In$_4$Al$_2$PSb$_5$ (space group #156); DFT (LDA); volume: 30.4 Å³/atom
ScLiSe$_2$ (space group #164); MACE-MPA-0+D3(BJ) (machine-learned potential); volume: 19.7 Å³/atom
PbSn2ZnS4 (space group Cm), +1.5% biaxial strain in the (100) plane; r²SCAN+SOC; volume: 26.1 Å³/atom
ZnAl$_2$Se$_4$ (space group #111); DFT-PBEsol; volume: 23.4 Å³/atom [observed: ZnAl2Se4 (I-4): volume 23.58 Å³/atom (diffraction)]
CaI$_2$ (space group #189); r²SCAN+D3(BJ)-ATM; volume: 34.4 Å³/atom
GdZnAsO (space group #166); DFT-PBEsol; volume: 17.4 Å³/atom
NaBaSF (space group #129), [001] axis strained uniaxially by +1.2%; TM; volume: 22.2 Å³/atom
CdHfF$_6$ (space group #225); DFT-r2SCAN; volume: 18.8 Å³/atom
wurtzite CdSe; Stillinger-Weber (force field); volume: 27.7 Å³/atom [observed: volume 28.05 Å³/atom (diffraction)]
COS (space group R3m); PET-OMat-S+D3(BJ) (machine-learned potential); volume: 21.2 Å³/atom
Co$_4$Al$_3$Si (space group #229); r²SCAN+rVV10; volume: 11.0 Å³/atom
Nb$_3$Ni$_2$ (space group #139); r²SCAN-L; volume: 15.0 Å³/atom
In3Ga2AlN6 (space group P3m1); GFN1-xTB (tight binding); volume: 15.0 Å³/atom
anatase (TiO$_2$); PET-OMat-S (machine-learned potential); volume: 11.7 Å³/atom [observed: volume 11.35 Å³/atom (298 K, diffraction)]
beta-brass (ZnCu) (space group #221); DFT-HSE06; volume: 13.0 Å³/atom [observed: volume 12.77 Å³/atom (diffraction)]
TiMoSi (space group #69); DFT-PBEsol; volume: 14.5 Å³/atom
SrMgZnGa2 (space group I-4m2), -0.75% biaxial strain in the (110) plane; rev-vdW-DF2; volume: 21.8 Å³/atom
L12 Mn$_3$Ge; DFT-r2SCAN; volume: 13.5 Å³/atom
Na$_2$RuClBr$_5$ (space group #107); DFT-PBEsol; volume: 28.4 Å³/atom
Ta$_2$O$_5$ (space group #12), at 3 GPa; MS2; volume: 13.2 Å³/atom [observed: Ta2O5 (Pmmm) at ambient pressure: volume 12.73 Å³/atom (diffraction)]
BaSr2WO6 (space group C2/m); DFT-PBEsol; volume: 15.6 Å³/atom
SrGa6 (space group P4/mmm); DFT-r2SCAN; volume: 20.8 Å³/atom
Pb4CGe3 (space group P-4m2), +1.5% biaxial strain in the (001) plane; rev-vdW-DF2; volume: 30.0 Å³/atom
NaAlSnTeSe$_3$ (space group #1); DFT-r2SCAN; volume: 31.6 Å³/atom